Comparing methods with experiment: lattice constant a

GdCuAs2 (P4/nmm)
- measured: 3.917 Å (powder X-ray diffraction)
- calculated, GGA-PBE: 3.935 Å

tellurobismuthite (Bi2Te3)
- measured: 4.383 Å (293 K, maximum-melting composition, slightly Bi-rich)
- measured: 4.38 Å (tellurobismuthite, natural mineral, trace Se, X-ray powder diffraction)
- calculated, HSE: 4.387 Å
- calculated, PBE0: 4.385 Å
- calculated, GGA-PBEsol: 4.377 Å
- calculated, GGA-PBE: 4.441 Å
- calculated, r²SCAN: 4.417 Å

Li2Sb (P-62c)
- measured: 7.946 Å (Mg2Ga type, X-ray diffraction)
- calculated, r²SCAN: 7.911 Å

Rh3Pb2Se2 (R-3m)
- measured: 5.721 Å (293 K, X-ray diffraction)
- measured: 5.724 Å (X-ray diffraction)
- calculated, GGA-PBEsol: 5.718 Å
- calculated, r²SCAN: 5.774 Å

KLi6IrO6 (R-3m)
- measured: 8.196 Å (stuffed α-Li6UO6 type)
- calculated, r²SCAN: 8.151 Å

minrecordite (CaZnC2O6)
- measured: 4.818 Å (minrecordite)
- calculated, GGA-PBEsol: 4.821 Å
- calculated, r²SCAN: 4.812 Å

Bi3(TeO6)(BO3) (P63)
- measured: 8.751 Å (293 K, diffraction)
- calculated, PBE0: 8.819 Å
- calculated, DFT-LDA: 8.71 Å
- calculated, r²SCAN: 8.796 Å
- calculated, LAK: 8.881 Å
- calculated, GGA-PBEsol: 8.821 Å

hexagonal ZnIn2S4 (P-3m1)
- measured: 3.85 Å (structure determination)
- calculated, HSE06+D3: 3.889 Å
- calculated, r²SCAN+D3(BJ): 3.881 Å